Calculated properties

rhombohedral CaCdC$_2$O$_6$ [R-3, No. 148] by PET-OMAD-S (machine-learned potential) → energy of mixing ΔE$_{mix}$ (reference states: CaCO$_3$ and CdCO$_3$, both in space group R-3c) -2.248 meV per atom
trigonal TiCuAl$_2$ [P3m1, No. 156] by DFT (PBEsol) → incompressibility 106 GPa
beta-LiAg [Pm-3m, No. 221] by DFT (PBE) → incompressibility 42 GPa
rhombohedral potassium metaniobate, ε$_{biax}$ = -1.5% in the (0001) plane by RPBE → calculated minimum direct band gap 3.559 eV
marcasite-type iron diselenide, ε$_{biax}$ = +1.2% in the (100) plane by PET-MAD-S 1.6 (machine-learned potential) → atomic volume 17 A^3/atom; vs experimental value: unstrained FeSe2 (Pnnm): volume 16.52 Å³/atom (198 K, diffraction)
tetragonal zirconium(II) hydride, under 15 GPa pressure by DFT (PBEsol) → incompressibility 195 GPa; vs experimental value: ZrH2 (I4/mmm) at ambient pressure: bulk modulus 125 GPa
trigonal GaBP$_2$ [P3m1, No. 156], ε$_{biax}$ = +2.4% in the (0001) plane by DFT (PBEsol) (remark: without LO-TO splitting) → highest optical phonon frequency at Γ 700 cm^-1
tetragonal TiTaAl$_2$ [P4/mmm, No. 123] by PET-MAD-S 1.6 (machine-learned potential) → lowest optical phonon frequency at Γ (imaginary shown as negative) 129.0 cm^-1
2H-SnS2 [P-3m1], +2% biaxial strain in the (0001) plane by DFT (LDA) → hole effective mass (harmonic mean over directions) 0.346 m_e
Al3PAs2 [P3m1], -2% biaxial strain in the (10-10) plane by GFN1-xTB (tight binding) → atomic volume 21 A^3/atom
B1 carborundum by GFN1-xTB (tight binding) → calculated E$_g$ 3.3 eV; vs experimental value: SiC (6H, P63mc): band gap 3.0 eV (UV-Vis-NIR transmission)
zinc-blende gallium monophosphide [F-43m, No. 216], ε$_{biax}$ = +0.8% in the (001) plane by DFT (PBEsol) (remark: without LO-TO splitting) → highest optical phonon frequency at Γ 353 cm^-1; vs experimental value: unstrained GaP (zincblende, F-43m): highest zone-centre phonon 365 cm⁻¹ (quoted experimental phonon frequency)